DFT results

Within PET-MAD-S 1.6 (machine-learned potential), NaLiClI (P4/mmm) is found to have a heat of formation of -1.76 eV/atom. LuFe2O4 (R-3m) (spins ferromagnetic) was studied in optB88-vdW, where its magnetic moment per atom equals 1.29 Bohr magnetons per atom. When LuFe2O4 (R-3m) is measured, the net moment is 0.414 μB/atom (a saturated moment, from the magnetisation). Within HSE06@PBE, W2SSeTe2 (P3m1) (at 2 GPa) is found to have a calculated band-gap energy of 0.96 eV. A 2D sheet of germanium telluride was studied in DFT (LDA) (remark: without LO-TO splitting), where its highest-frequency Γ mode without LO–TO splitting equals 192 cm-1. Within DFT (PBEsol), MgHg2Zn2S5 (Imm2) is found to have a hole conductivity effective mass (directional harmonic mean) of 0.317 mₑ. Within hybrid DFT (HSE06), CsBi (P21/c) is found to have a calculated smallest direct gap of 0.730 eV. Within PW91, RbTlO2 (R-3m) is found to have a calculated band-gap energy of 0.79 eV. HfZrGe2S8 (P422) was studied in PET-MAD-S 1.6 (machine-learned potential), where its mean atomic volume equals 19.3 Å³ per atom. Within DFT (PBEsol), a 2D sheet of CrFeBr6 (-1.6% biaxial strain in its plane) (remark: not the ground state; doubtful: the gap is so narrow that the bands may be crossed or inverted) is found to have a calculated band-gap energy of 0.12 eV. PZT 50/50 (I4mm) (+2% biaxial strain in the (001) plane, other dimensions held) was studied in DFT (PBEsol), where its mean nearest-neighbour distance equals 2.059 Å, its min. Zr–1NN distance equals 1.929 Å and its maximum distance from Zr to its first-shell neighbors equals 2.367 Å. A 2D sheet of As4Se3S3 (+1% uniaxial strain along a shortest lattice vector) was studied in DFT (PBE), where its hole conductivity effective mass (directional harmonic mean) equals 0.552 mₑ. SbVCl4I4 (Pmmm) was studied in PBE+D3(BJ), where its length of lattice vector a equals 3.960 Å, its cell parameter along the b axis equals 8.112 Å, its unit cell dimension c equals 9.410 Å, its ρ equals 4.517 g/cc, its mean nearest-neighbour distance equals 2.559 Å and its min. I–1NN distance equals 2.747 Å. Within PET-OMAD-S (machine-learned potential), BeZn4Te5 (I-4m2) is found to have a lowest optical-branch frequency at the BZ center (negative for an imaginary mode) of 42.94 cm-1. Within SevenNet-0 (machine-learned potential), Au4InSb (F-43m) (at 2 GPa) is found to have a mean atomic volume of 20.9 Å³ per atom. SrAg2Hg (Cmcm) (+1.2% uniaxial strain along [001]) was studied in DFT (PBE), where its maximum distance from Sr to its first-shell neighbors equals 4.198 Å and its mean transverse normal strain equals -0.454 %. Within DFT (PBEsol), Lu2TaNbO8 (P2) is found to have an average nearest-neighbor distance at the 6-coordinate Lu site of 2.277 Å.